Simulation summary

We ran DFT (PBEsol) on Zr3Al (space group Pm-3m) and found that its volume is 20 Å³/atom. Measurements on it find a volume of 21.18 Å³/atom (diffraction).
We ran PBE+D3(BJ) on zinc(II) selenide (space group P6_222, hexagonal) and found that its volume is 20 Å³/atom. Experimentally, ZnSe (F-43m) has a volume of 22.76 Å³/atom (diffraction).
We ran DFT (r2SCAN) on BaAlPb intermetallic (space group P-6m2, hexagonal) and found that its volume is 34 Å³/atom.
We ran DFT (PBEsol) on Sc2YN3 (space group P-3m1) and found that its volume is 12 Å³/atom.
When MgB2C2 (space group Pnnm, orthorhombic) is calculated with DFT (PBE), the volume is 10 Å³/atom.
When K2ReF4Cl2 (space group P4/mmm, tetragonal) (6 GPa) is calculated with DFT (PBE), the volume is 17 Å³/atom.
We ran MACE-MPA-0 (machine-learned potential) on ScGaAl2O6 (scandium gallium aluminum oxide) (space group R3, rhombohedral) and found that its volume is 10 Å³/atom.
We ran DFT (PBEsol) on Ga2AlN3 (gallium aluminum nitride) (space group P3m1, trigonal) (P3m1-type order, 17% pairs of dissimilar atoms) and found that its volume is 11 Å³/atom.
When BaSrO2 (barium strontium oxide) (space group R-3m, rhombohedral) (-3% biaxial strain parallel to (0001)) is calculated with PBEsol+D3(BJ), the volume is 18 Å³/atom.
We ran DFT (PBEsol) on Mo3TlTe3 (space group P63/m) (-1.5% biaxial strain in the (10-10) plane) and found that its volume is 25 Å³/atom. In the lab, unstrained Mo3TlTe3 (P63/m) shows a volume of 25.20 Å³/atom (diffraction).
We ran DFT (PBEsol) on Ba3Ga3Si2TaO14 (space group P321) and found that its volume is 14 Å³/atom. In the lab, it shows a volume of 14.17 Å³/atom (298 K, diffraction).
We ran MACE-MPA-0 (machine-learned potential) on hexagonal Mg2Ni (space group P6_222, hexagonal) (-0.5% biaxial strain parallel to (11-20)) and found that its volume is 17 Å³/atom. Experimentally, unstrained Mg2Ni (P6222) has a volume of 17.25 Å³/atom (diffraction).
We ran DFT (PBEsol) on alpha-VSO5 (space group P4/n) (spins alternating (100) planes) and found that its volume is 11 Å³/atom. In experiments on VSO5 (P4/n), the volume is 11.48 Å³/atom (diffraction).
We ran MACE-MPA-0 (machine-learned potential) on PdNi3SiGe3 (space group Pm, monoclinic) (under uniaxial strain of +1.2% in the [100] direction) and found that its volume is 14 Å³/atom.
We ran MACE-MPA-0 (machine-learned potential) on Ga2GeSiO7 (space group Cm) and found that its volume is 11 Å³/atom.
We ran DFT (PBE) on Hf2ZrAl intermetallic (space group Pmm2, orthorhombic) (+1.6% biaxial strain parallel to (010)) and found that its volume is 21 Å³/atom.
When Ba2FeWO6 (barium iron tungsten oxide) (space group Fm-3m, cubic) is calculated with DFT (PBEsol), the volume is 13 Å³/atom. In the lab, it shows a volume of 13.46 Å³/atom (diffraction).
We ran DFT (PBEsol) on CaTiCl5 (calcium titanium chloride) (space group C2/c, monoclinic) (under uniaxial strain of +0.75% in the [001] direction) and found that its volume is 26 Å³/atom.
When CsVBr3 (cesium vanadium bromide) (space group P6_3/mmc, hexagonal) is calculated with DFT (PBEsol), the volume is 31 Å³/atom. In the lab, it shows a volume of 31.36 Å³/atom (diffraction).
We ran DFT (PBEsol) on BaPbNb2O6 (barium lead niobium oxide) (space group I4/mmm, tetragonal) and found that its volume is 13 Å³/atom.
When zirconium diselenide (space group P4_2/nmc, tetragonal) is calculated with PBE+D3(BJ), the volume is 23 Å³/atom.
When Al3NPAs (space group Imm2) is calculated with DFT (r2SCAN), the volume is 17 Å³/atom.
We ran r²SCAN+rVV10 on Ga2AlAs3 (gallium aluminum arsenide) (space group P3m1, trigonal) (+1.5% biaxial strain parallel to (0001)) and found that its volume is 23 Å³/atom.
When rock salt zirconium mononitride (space group Fm-3m, cubic) is calculated with SCAN, the volume is 12 Å³/atom. Measurements on it find a volume of 11.99 Å³/atom (diffraction).
When RuPtRh2Al8 intermetallic (space group C2/m, monoclinic) is calculated with DFT (PBE), the volume is 17 Å³/atom.
We ran DFT (PBE) on TaNbN2 (tantalum niobium nitride) (space group P-6m2, hexagonal) (+2% biaxial strain parallel to (0001)) and found that its volume is 11 Å³/atom.
We ran DFT (PBEsol) on KGaGeO4 (space group P6_3, hexagonal) and found that its volume is 16 Å³/atom.
We ran rev-vdW-DF2 on AlB3N4 (space group P-6m2, hexagonal) and found that its volume is 11 Å³/atom.
We ran DFT (PBEsol) on CoNi3Si8 (cobalt nickel silicide) (space group C2/m, monoclinic) (under uniaxial strain of +0.5% in the [010] direction) and found that its volume is 13 Å³/atom.
We ran DFT (PBEsol) on Li7TaO6 (lithium tantalum oxide) (space group R3, rhombohedral) and found that its volume is 9 Å³/atom.
When SnHgSe2 (tin mercury selenide) (space group P4/mmm, tetragonal) (1.5 GPa) is calculated with DFT (r2SCAN), the volume is 25 Å³/atom.
When PbGe7 (lead germanide) (space group P3m1, trigonal) is calculated with DFT (PBEsol), the volume is 25 Å³/atom.